Crystal & Symmetry & System & Functional & Remark & Result & observed \\
\hline
V$_2$Mg$_2$I$_3$Br$_5$ & Cm & - & HLE17 & not the ground state & net magnetization 0.50 μB per atom & - \\
Fe2CoNi & F222 & - & vdW-DF-cx & - & density of states within about 0.4 eV of the Fermi energy 1.090 states/eV per atom; spin polarization near E$_F$ -26.93 %; maximum local spin moment 2.560 μB & - \\
CuTi$_3$ & Pm$\bar{3}$n & - & r2SCAN & - & calculated density 5.598 g/cm³; mean NN distance 2.559 Å; a-axis length 4.972 Å; average Cu-site bond length (12 nearest neighbors) 2.779 Å & - \\
Cd$_2$GeSe$_4$ & I$\bar{4}$ & - & HSE06 & - & lowest ω$_{opt}$(Γ) (< 0 if imaginary) 55.28 cm-1 & - \\
AgCN & P6mm & - & rVV10 & doubtful: it relaxed to a cell whose proportions differ from the given one's by over 8%; without LO-TO splitting & highest optical phonon frequency at Γ 2204 cm-1 & AgCN (R3m): highest zone-centre phonon = 2164 cm⁻¹ (powder, infrared spectroscopy) \\
MoZrSe$_3$Te & P3m1 & at 2 GPa & PBEsol+DMFT & - & largest long-lived d-shell local moment in the paramagnetic state 0.028 μB; largest instantaneous d-electron local moment 1.784 μB; quasiparticle mass renormalization 1.002 & - \\
Sr$_3$SeTe$_2$ & P$\bar{3}$m1 & - & r2SCAN & - & directionally averaged hole effective mass (harmonic mean) 0.429 m0 & - \\
Cu$_4$Cs$_4$Te$_3$Se & Cm & -3% uniaxial strain along [100] & evGW@r2SCAN & - & calculated smallest valence-to-conduction band gap at the same k-point 2.414 eV & - \\
MnBiSbO6 & P312 & - & SCAN & - & net magnetization 0.56 μB per atom & - \\
Cd$_2$RbCsP$_2$ & P4mm & - & HSE06 & - & lowest ω$_{opt}$(Γ) (< 0 if imaginary) 59.71 cm-1 & - \\
CdBaO$_2$ & P3$_1$21 & - & WC & doubtful & directionally averaged hole effective mass (harmonic mean) 4.839 m0 & - \\
NiSr$_2$BaO$_4$ & C2/c & at 7.5 GPa & revM11 & - & maximum local spin moment 1.516 μB & - \\
CdPbSb2 & I-42d & - & HSE06 & - & mean atomic volume 36.5 A^3/atom & - \\
Ag3Ge & Pm-3m & - & HSE06 & - & density of states within about 0.2 eV of the Fermi energy 0.261 states/eV per atom; average band velocity magnitude at E$_F$ 12.66 10⁵ m/s & - \\
HfNbCAl & P63mc & - & PBEsol & - & intrinsic resistivity at 300 K 17.8 uOhm cm & - \\
D019 GaFe$_3$ & P6$_3$/mmc & - & HISS & - & density of states within about 0.2 eV of the Fermi energy 0.390 states/eV per atom; spin polarization near E$_F$ -30.24 %; maximum local spin moment 3.131 μB & GaFe3 (Fm-3m): ordered moment = 2.18 μB (for Fe, 298 K, site D) \\